Relaxed structures from a DFT study of cubic ZnS (F-43m) with I on 3.12% of the S sites (8.0×10²⁰ cm⁻³); periodic array of neutral dopants, at the undoped r2SCAN lattice

They can include metastable forms, forms that only their symmetry keeps from distorting, and reference structures, such as a clean host or a free molecule. Many lattices were held, and may come from another functional.

A doped cell (1 I, 31 S and 32 Zn atoms), relaxed in r2SCAN on the undoped crystal's lattice:
64
Lattice="10.7802 0 0 0 10.7802 0 0 0 10.7802" pbc="T T T"
S 1.351 1.345 1.342
S 6.758 1.311 1.308
S 9.475 4.027 1.305
S 4.008 4.061 1.308
S 1.351 6.743 1.342
S 6.723 6.779 1.306
S 4.041 9.434 1.341
S 9.44 9.434 1.342
Zn 5.164 2.467 2.463
Zn 8.328 5.633 2.452
Zn 0.021 2.693 2.691
Zn 2.68 5.394 2.691
Zn 0.027 8.11 2.68
Zn 5.389 8.105 2.691
Zn 2.68 10.763 2.679
Zn 8.09 10.763 2.691
S 9.473 1.311 4.024
S 1.35 4.043 4.041
I 6.745 4.049 4.037
S 4.008 6.777 4.024
S 1.352 9.436 4.041
S 6.74 9.434 4.042
S 4.008 1.312 4.058
S 9.476 6.779 4.058
Zn 2.679 2.693 5.393
Zn 0.021 5.394 5.392
Zn 2.677 8.108 5.403
Zn 8.091 8.105 5.392
Zn 0.024 10.761 5.402
Zn 5.388 10.763 5.392
Zn 8.319 2.466 5.619
Zn 5.161 5.623 5.621
S 1.35 1.344 6.741
S 1.351 6.744 6.74
S 4.04 9.434 6.741
S 9.44 9.435 6.74
S 6.722 1.312 6.773
S 4.008 4.027 6.774
S 9.474 4.061 6.774
S 6.758 6.777 6.775
Zn 0.025 2.683 8.105
Zn 5.389 2.693 8.102
Zn 2.679 5.407 8.103
Zn 8.09 5.394 8.102
Zn 0.003 8.086 8.085
Zn 5.378 8.109 8.105
Zn 2.695 10.779 8.087
Zn 8.102 10.763 8.102
S 4.04 1.344 9.431
S 9.441 1.345 9.431
S 1.352 4.044 9.43
S 6.74 4.043 9.431
S 4.041 6.744 9.431
S 9.439 6.743 9.432
S 1.348 9.433 9.432
S 6.741 9.436 9.429
Zn 0.003 0 10.779
Zn 2.677 2.682 10.758
Zn 8.091 2.693 10.759
Zn 0.027 5.406 10.756
Zn 5.389 5.394 10.759
Zn 2.695 8.088 10.777
Zn 8.102 8.11 10.755
Zn 5.378 10.76 10.758
